With Vashishta (force field), we obtain for beta-cristobalite SiO₂ (Fd3̄m, cubic) (+1.2% uniaxial strain along [111]) an E_strain of 0.589 meV per atom and a tension-positive uniaxial stress of 0.908 GPa.
With PBE+U, we obtain for GdNiGeSi₂ (P2/m, monoclinic) a formation energy per atom of -0.62 eV atom⁻¹.
Calculations on TaZr2TiSi8 (Amm2) with PET-OMAD-S (machine-learned potential) yield a formation energy per atom of -0.65 eV atom⁻¹.
With GFN1-xTB (tight binding), we obtain for In₄Ga₃AlN₈ (Pm, monoclinic) a G_H of 37.39 GPa and a Young's modulus E in the Hill approximation of 98.14 GPa.
Calculations on Pt₂Si₃ (P6₃/mmc, hexagonal) with PBE yield an a-axis length of 3.940 angstrom, a c lattice constant of 12.10 angstrom, a mass per unit volume of 9.685 g/cc and an average nearest-neighbor distance of 2.478 angstrom. Experiment gives Pt2Si3 (P63/mmc) a = 3.841, c = 11.924 Å (film, X-ray diffraction).
With SevenNet-l3i5 (machine-learned potential), we obtain for Ba₂RuNbO₆ (P4/mmm, tetragonal) (+3% biaxial strain in the (001) plane) an average volume per atom of 14.5 Å³/atom.
With MACE-MPA-0 (machine-learned potential), we obtain for YSc3AlN5 (Imm2) (+1.2% biaxial strain in the (010) plane) an average volume per atom of 11.8 Å³/atom.
With PET-OMat-S (machine-learned potential), we obtain for LuNi₂B₂C (I4/mmm, tetragonal) an average volume per atom of 10.5 Å³/atom.